[PBEsol] Cr4AlSnC2 [#187], +1.2% biaxial strain parallel to (0001): lattice constant a = 2.956 Å, lattice constant c = 12.47 Å, density = 6.646 g/cm³, mean distance to the nearest neighbour = 2.161 Å, shortest distance from C to its first shell of neighbours = 1.970 Å, longest distance from C to its first shell of neighbours = 1.978 Å
[PBEsol] NbVC2 [#160], at the lattice parameters of NbSiC2: density of states within about 0.2 eV of the Fermi level = 0.540 states/eV per atom, mean Fermi velocity = 3.345 10⁵ m/s, Drude plasma energy (mean over directions) = 4.114 eV, Drude plasma energy (in the basal plane) = 4.240 eV, Drude plasma energy (along c) = 3.850 eV, resistivity times mean free path, ρλ (mean over directions) = 11.41 10⁻¹⁶ Ω m²
[PBEsol] LiBaTiNbO6 [F-43m]: lowest optical phonon at the zone centre (negative if imaginary) = -211.2 cm⁻¹
[PBE] TiMnB3C [#55]: lattice constant a = 5.377 Å, lattice constant b = 11.11 Å, lattice constant c = 3.246 Å
[PBE] TiNbC2 [#227] (remark: doubtful: it includes the strain energy of another functional's geometry): energy relative to the R-3m order = 0.044 meV/atom
[PET-OMat-S (machine-learned potential)] γ-P3N5 [#44], at 6 gigapascals: volume = 9.2 Å³/atom; vs observed: P3N5 (Imm2) at ambient pressure: volume 9.25 Å³/atom (diffraction)
[PBEsol] calcite-type AlBO3, -3% biaxial strain parallel to (0001) (remark: without LO-TO splitting): highest zone-center phonon frequency = 1316 cm-1
[PBEsol] Cd3Hg3Zn2Se8 [#35], +2.4% biaxial strain parallel to (001): volume = 27.1 Å³/atom
[PBEsol] Ta3W2C5 [#166], at 4 gigapascals (remark: doubtful): density of states within about 0.2 eV of the Fermi level = 0.321 states/eV per atom
[PBEsol] Cr2OSe [R-3m]: density of states within about 0.2 eV of the Fermi level = 0.645 states/eV per atom, mean Fermi velocity = 3.008 10⁵ m/s, spin polarisation near the Fermi level = 59.13 %, largest spin moment on one atom = 3.121 μB
[PBE] Ga4Al4N5P3 [#6], uniaxial ε_[001] = -2.25%, ε_⊥ = 0: theoretical band gap = 0.00 eV
[MACE-MPA-0 (machine-learned potential)] Sc5GaN6 [P-3m1]: lowest optical phonon at the zone centre (negative if imaginary) = 86.05 cm⁻¹
[PET-MAD-S 1.6 (machine-learned potential)] ordered Sn0.25Ge0.75 [#160]: volume = 26.1 Å³/atom
[HSE06@PBE] cubic Ba2BiTaO6 [Fm-3m]: theoretical band gap = 3.85 eV; vs observed: Ba2BiTaO6 (R-3): band gap 3.2 eV (film, 40 nm, optical absorption)
[r2SCAN] AuSn2Sb2 [#15] (remark: doubtful: it includes the strain energy of another functional's geometry): formation energy = 0.07 eV/atom
[PBE] Ba3TaTi2O9 [#123] (remark: doubtful): spin polarisation near the Fermi level = 17.59 %
[HSE06] In8Te3Se3S2 [#156]: theoretical band gap = 0.72 eV
[PBE] Li2GeS3 [#9]: shortest distance from S to its first shell of neighbours = 2.184 Å, longest distance from S to its first shell of neighbours = 2.619 Å
[PBEsol0] Bi2TaPO8 [Cm]: theoretical band gap = 4.80 eV
[WC] cubic diamond (C) (remark: without LO-TO splitting): highest zone-center phonon frequency = 1304 cm-1; vs observed: highest zone-centre phonon 1332.3 cm⁻¹ (diamond, Raman)
[SevenNet-0 (machine-learned potential)] YAlN2 [#123], at the lattice parameters of YScN2: bulk modulus = 157 GPa
[LDA] AgInAsCl [#156], +2% biaxial (0001) strain at constant perpendicular cell length (remark: without LO-TO splitting): highest zone-center phonon frequency = 230 cm-1
[r2SCAN] RuMnGa2 [P4/mmm], at 6 GPa: theoretical band gap = 0.00 eV
[PBEsol] In4BSc3N8 [P3m1]: volume = 13.9 Å³/atom